Computed values

Compound	Symmetry	System	expt.	Method	Remark	Result
Al2SiO5	Pnnm	sheared by +3.6% between the [100] and [001] axes	-	optPBE-vdW	doubtful: the differences between the cells may be largely numerical noise or rounding	mean electron effective mass 0.47 electron masses
O2BrF	Cc	-	-	PBEsol+D3	doubtful	mean electron effective mass 1.36 electron masses
Nb2Fe3Ni4	C2/m	-	-	DFT (PBEsol)	-	net magnetic moment 0.7 μB per atom
W2TiTe6	P-6m2	-	-	rVV10	-	formation energy -0.1 eV per atom
CrFeB4	P6/mmm	-	-	PET-OMat-S (machine-learned potential)	-	formation energy -0.2 eV per atom
Ir4Ni3Ag	P-4m2	-	-	DFT (r2SCAN)	-	formation energy 0.2 eV per atom
K2SrTa2O7	I4/mmm	-1% uniaxial deformation along [110]	unstrained K2SrTa2O7 (I4/mmm): volume = 14.42 Å³/atom (diffraction)	DFT (r2SCAN)	-	volume 14 Å³ per atom
stannite Cu2CdSnS4	I-42m	-1% uniaxial strain along [100]	-	DFT (r2SCAN)	-	energy relative to the unstrained cell 0.296 meV/atom; uniaxial stress, positive in tension -0.417 GPa
V8W	I4/mmm	-	-	DFT (r2SCAN)	-	density of states within about 0.2 eV of the Fermi level 1.459 states/eV per atom; shear modulus (Hill average) 45.40 GPa; Young's modulus (Hill average) 126.9 GPa; elastic constant C11 308.9 GPa; elastic constant C12 160.7 GPa; elastic constant C13 150.3 GPa
chalcopyrite LiInTe2	I-42d	-	-	rSCAN	-	hole mass (harmonic mean over directions) 0.411 m_e
HfMnGa	I4mm	-	-	hybrid DFT (HSE06)	doubtful: it includes the strain energy of another functional's geometry	formation energy 0.3 eV per atom
In4BP5	R3m	-	-	GFN1-xTB (tight binding)	-	volume 24 Å³ per atom
FePd3Ag	Cmcm	-	-	PET-OMat-S (machine-learned potential)	-	formation energy 0.0 eV per atom
Zr3Ti3Sn2Ga	P-62m	-	-	PET-OMat-S (machine-learned potential)	-	bulk modulus 108 GPa
Sb4Se3	R-3m	-	-	r²SCAN+D3(BJ)	-	lattice constant a 4.117 Å; lattice constant c 80.85 Å; density 6.078 g/cm³; mean distance to the nearest neighbour 2.851 Å
Sn2ZrSSe5	P3m1	-	-	r²SCAN+rVV10	doubtful	hole mass (harmonic mean over directions) 1.632 m_e
Tl2Al2Se3Te	Pm	-	-	SevenNet-l3i5+D3(BJ) (machine-learned potential)	-	volume 29 Å³ per atom
HfPtSSe3	Pm	-	-	HSE06+D3	-	mean distance from the Hf site to its 6 nearest neighbours 2.629 Å
Ge3Si2C	P3m1	+2% (10-10) biaxial strain	-	DFT (PBEsol)	-	density of states within about 0.4 eV of the Fermi level 0.165 states/eV per atom; energy relative to the unstrained cell 8.588 meV/atom; mean in-plane stress, positive in tension 3.825 GPa
Ta7Mo	I4/mmm	+1.5% (001) biaxial strain	-	PET-OMat-S (machine-learned potential)	-	volume 18 Å³ per atom
ScAgSe2	P-3m1	+2.25% (10-10) biaxial strain	-	AM05	-	calculated band gap 0.5 eV
C4H20Cl6Ir2O6	P-1	+1.6% (001) biaxial strain	-	rVV10	doubtful	mean electron effective mass 3.41 electron masses
TiNi5	Cmmm	-	-	DFT (PBEsol)	without LO-TO splitting	highest zone-center phonon frequency 282 cm⁻¹
RhCu7	Fm-3m	-	-	GAM	-	density of states within about 0.2 eV of the Fermi level 0.438 states/eV per atom
SnSi5C6	R3	-	-	GFN1-xTB (tight binding)	-	hole mass (harmonic mean over directions) 1.051 m_e
In2PSb	Pmc21	-	-	CAM-B3LYP	-	calculated smallest direct gap 2.737 eV
Sc6Co2Ru3	Immm	-	-	SOGGA	-	density of states within about 0.4 eV of the Fermi level 0.710 states/eV per atom
ZnGaAlS4	I-4	at 0.5 GPa	-	HSE06@PBE	-	calculated smallest direct gap 4.053 eV
C10Br8N2	P21/c	at 1 GPa	-	MACE-MPA-0+D3(BJ) (machine-learned potential)	without LO-TO splitting	highest zone-center phonon frequency 2027 cm⁻¹
Zr3TiO8	P-43m	+2.4% (001) biaxial strain	-	MACE-MPA-0 (machine-learned potential)	-	volume 12 Å³ per atom
Co5Pd2	C2/m	-	-	SevenNet-0 (machine-learned potential)	-	formation energy 0.1 eV per atom
SbBi3	Im-3m	-	-	DFT-LDA	-	density of states within about 0.2 eV of the Fermi level 0.538 states/eV per atom